{"formula": "KLaTe2", "sg": "R-3m, no. 166", "xc": "HSEsol", "mean atomic volume [Å^3/atom]": 38.0, "experiment": "volume = 38.36 Å³/atom (diffraction)"}